Crystal; Symmetry; Case; Theory; Cell volume per atom [Å3/atom]; expt.
SrRuO3; I4/mcm; +2.4% uniaxial strain along [110]; MACE-MPA-0 (machine-learned potential); 12.7; unstrained SrRuO3 (Pnma): volume 12.08 Å³/atom (diffraction)
zirconium oxide; P4_2/nmc, No. 137; -; PBE; 11.5; volume 11.13 Å³/atom (diffraction)
Cu2Ni; Fm-3m, No. 225; -; r2SCAN; 13.2; -
ordered W0.5Mo0.5S0.5Te1.5; P3m1, No. 156; +1.2% biaxial strain in the (0001) plane; rev-vdW-DF2; 23.7; -
Cu3ScSe3; R-3, No. 148; +3% biaxial strain in the (0001) plane; vdW-DF-cx; 19.2; -
GaAl5N6; P31m; +1% biaxial strain in the (11-20) plane; PBE; 11.0; -
SnSi5C6; P3m1, No. 156; +4.5% uniaxial strain along [0001]; MACE-MPA-0 (machine-learned potential); 11.8; -
Ga2Sc2YN5; R-3m, No. 166; -; PBE; 11.5; -
BaMoSb2; I4/mmm; -; MACE-MPA-0 (machine-learned potential); 29.1; -
zinc-blende ZnS; F-43m, No. 216; +1.6% uniaxial strain along [111]; WC; 19.4; unstrained ZnS (F-43m): volume 19.78 Å³/atom (diffraction)
Sn4C3Ge; P-4m2, No. 115; -; r2SCAN; 18.8; -
AgErOS; I-4m2, No. 119; -; PBE; 18.0; -
Ge3SSeTe; P3m1, No. 156; -; AM05; 22.5; -
W2NbC2N; P3m1, No. 156; +2% biaxial strain in the (0001) plane; PET-OMat-S (machine-learned potential); 11.1; -
Cd4Mg2Se3Te3; P3m1, No. 156; at 1.5 GPa; PET-OMAD-S (machine-learned potential); 29.6; -
NbTiO4; Cmmm, No. 65; at 4 GPa; PBEsol; 10.8; -